Computed values

When wurtzite aluminium antimonide [P63mc] is calculated with rSCAN, the energy of formation is -0.27 eV per atom. Experiment gives AlSb (F-43m) a formation enthalpy of -50.4 kJ/mol (298 K, tabulated standard enthalpy).
We ran r2SCAN+rVV10 on TaAsP [C2/m] (remark: doubtful: it includes the strain energy of another functional's geometry) and found that its energy of formation is -0.64 eV per atom.